LDA run on rubidium copper aluminum nitride RbCuAlN2 (P-4m2, No. 115), +1% isotropic strain within the (001) plane finished: DOS within ~0.2 eV of EF = 0.375 states/eV per atom, degree of spin polarisation around EF = 35.56 %, largest single-site spin moment (m_max) = 0.308 μB
PBE+D3(BJ) run on tungsten molybdenum selenide WMoSe4 (P-6m2, No. 187), +3.6% isotropic strain within the (0001) plane finished: min. optical phonon freq. at Γ (imag. as negative) = 26.25 cm⁻¹
PET-OMat-S (machine-learned potential) run on InBP2 (R3m, No. 160) finished: C44 = 46.35 GPa, polycrystalline Poisson's ratio ν (Hill average) = 0.268, Vickers hardness predicted by an empirical model = 6.659 GPa, longitudinal wave velocity of the polycrystalline aggregate = 5.716 km s⁻¹, transverse acoustic velocity vT in polycrystalline form = 3.218 km s⁻¹, Debye temperature from elastic constants = 404.6 K
AM05 run on stannite Cu2ZnSnS4, +0.75% [110]/[001] shear strain (remark: doubtful: the gap is so narrow that the bands may be crossed or inverted) finished: calculated smallest valence-to-conduction band gap at the same k-point = 0.083 eV
PBEsol run on vanadium manganese silicide V2MnSi (Fm-3m, No. 225) finished: ΔEf = -0.28 eV/atom
PET-OMAD-S (machine-learned potential) run on Au2As2S3TeSe2 (Cm, No. 8) (remark: without LO-TO splitting) finished: top zone-centre optical mode = 383 cm⁻¹
GFN1-xTB (tight binding) run on MnP-type NiSi (Pnma), +3% biaxial strain in the (001) plane (remark: doubtful: it relaxed to a cell whose proportions differ from the given one's by over 8%) finished: min. optical phonon freq. at Γ (imag. as negative) = 48.23 cm⁻¹
HSEsol run on tantalum vanadium oxide TaVO5 (Pm, No. 6) finished: calculated smallest valence-to-conduction band gap at the same k-point = 2.466 eV
PET-OMAD-S (machine-learned potential) run on AuSbTeSe (R3m, No. 160) (remark: without LO-TO splitting) finished: top zone-centre optical mode = 148 cm⁻¹
BLYP run on zirconium germanide Zr10Ge7 (P-31m, No. 162) finished: DOS within ~0.4 eV of EF = 0.583 states/eV per atom
r2SCAN run on indium gallium antimonide In3GaSb4 (R3m, No. 160) (remark: doubtful) finished: DOS within ~0.2 eV of EF = 0.016 states/eV per atom
PBEsol run on tetragonal perovskite BaTiO3, [001] axis strained uniaxially by -2% finished: average volume per atom = 12.6 Å3/atom; vs experiment: unstrained BaTiO3 (P4mm): volume 12.81 Å³/atom (298 K, diffraction)
HSE06 run on Zn5S3SeTe (Imm2), -1.5% biaxial strain in the (001) plane, other dimensions held finished: calculated smallest valence-to-conduction band gap at the same k-point = 2.268 eV
PBE run on scandium indium aluminum nitride Sc3InAlN5 (I4mm, No. 107), +3% isotropic strain within the (110) plane finished: reciprocal of the direction-averaged inverse hole effective mass = 0.348 mₑ
HSE06@PBE run on fluorite-type SrCl2 (Fm-3m) finished: calculated smallest valence-to-conduction band gap at the same k-point = 6.819 eV; vs experiment: band gap 7.5 eV (Cl K and L2)
WC run on SnCO4 (R-3m, No. 166) (remark: doubtful: it includes the strain energy of another functional's geometry) finished: ΔEf = -0.90 eV/atom
r2SCAN run on W5Mo3 (P2), +3.38% shear strain between [001] and [010] finished: DOS within ~0.2 eV of EF = 0.453 states/eV per atom, strain-induced change in total energy = 8.132 meV atom⁻¹, shear stress σs = 4.805 GPa
rVV10 run on 1T-TaSe2 finished: average volume per atom = 22.8 Å3/atom; vs experiment: TaSe2 (P63/mmc): volume 21.75 Å³/atom (diffraction)
B3LYP run on Pb3Si3N8 (R3, No. 146) finished: calculated VBM–CBM gap = 1.77 eV
HSE06@PBE run on tin zinc hafnium oxide SnZn3Hf4O12 (Im-3, No. 204), [110] axis strained uniaxially by +2.4% finished: calculated smallest valence-to-conduction band gap at the same k-point = 4.758 eV
MACE-MPA-0 (machine-learned potential) run on hafnium tin sulfide HfSnS4 (Cmmm, No. 65), at 3 GPa finished: average volume per atom = 22.1 Å3/atom
PBE run on nickeline (NiAs) (P6_3/mmc, No. 194), +1% isotropic strain within the (10-10) plane (remark: without LO-TO splitting) finished: top zone-centre optical mode = 273 cm⁻¹
AM05 run on GaAs (P63/mmc) (remark: doubtful: it includes the strain energy of another functional's geometry) finished: total energy per atom referenced to the zinc-blende (B3) structure = 316.1 meV atom⁻¹
rev-vdW-DF2 run on Pb5Ge3O8 (Cm, No. 8) finished: electron effective mass = 0.62 mₑ